Formula; Space group; System; experimental value; Method; Average volume per atom [Å³ per atom]
rock salt CaSe; Fm-3m; -; -; PBEsol; 25.4
zinc-blende BP; F-43m; +1.5% biaxial strain in the (110) plane; unstrained BP (F-43m): volume 11.68 Å³/atom (diffraction); PBEsol; 11.9
rutile GeO2; P42/mnm; +3% biaxial strain in the (100) plane; unstrained GeO2 (P42/mnm): volume 9.23 Å³/atom (diffraction); rigid-ion Morse (force field); 9.7
rock-salt TaC; Fm-3m; at 6 GPa; TaC (Fm-3m) at ambient pressure: volume 11.04 Å³/atom (diffraction); PBE; 11.0